| Compound | Symmetry | Method | Volume [Å³/atom] | experiment |
|---|---|---|---|---|
| cubic WMnPb₂O₆ | No. 225 | r2SCAN+U | 13 | - |
| Ba<sub>2</sub>OI<sub>2</sub> | Ibam, orthorhombic | r2SCAN+rVV10 | 35 | - |
| Ti<sub>3</sub>Pb<sub>2</sub>O<sub>8</sub> | C2/m, monoclinic | r2SCAN+rVV10 | 14 | - |
| NZP-type TlZr<sub>2</sub>P<sub>3</sub>O<sub>12</sub> | - | DFT-r2SCAN | 15 | - |
| Be<sub>2</sub>SrK<sub>2</sub>F<sub>8</sub> | R-3m, rhombohedral | DFT-r2SCAN | 13 | - |
| Cr3C2 | Cmcm | DFT-r2SCAN | 9 | Cr3C2 (Pnma): volume 8.98 Å³/atom (diffraction) |
| Pd<sub>3</sub>SrO<sub>6</sub> | Cmmm, orthorhombic | DFT-r2SCAN | 12 | - |
| orthorhombic samarium manganite | - | r2SCAN+U | 12 | volume 11.66 Å³/atom (296 K, diffraction) |